First-principles data

| Crystal | Space group | Method | Atomic volume [Å^3/atom] | observed |
|---|---|---|---|---|
| Ba4Sn9Bi3 | R3m, #160 | r²SCAN+rVV10 | 32 | - |
| magnesioferrite (magnesium ferrite) | - | r²SCAN+U | 11 | volume 10.43 Å³/atom (diffraction) |
| natisite-type Li2TiGeO5 | - | r²SCAN | 11 | - |
| K2Cu3Ge5O14 | P-1, #2 | r²SCAN+U+rVV10 | 13 | - |
| chalcopyrite AgGaS2 | I-42d | r²SCAN | 22 | volume 21.15 Å³/atom (diffraction) |
| MgZr3N4 | I4/mmm, #139 | r²SCAN | 12 | - |
| Li4BaP2 | R-3m, #166 | r²SCAN | 19 | - |
| Nd6IrO12 | R-3, #148 | r²SCAN | 15 | - |
| CaPtCd | Pnma, #62 | r²SCAN | 22 | - |
| In2V2O7 | I41md, #109 | r²SCAN+U | 11 | - |
| BaCr2O6 | Cmcm, #63 | r²SCANh | 14 | - |
| Zr4Ag2O | Fd-3m, #227 | r²SCAN | 18 | - |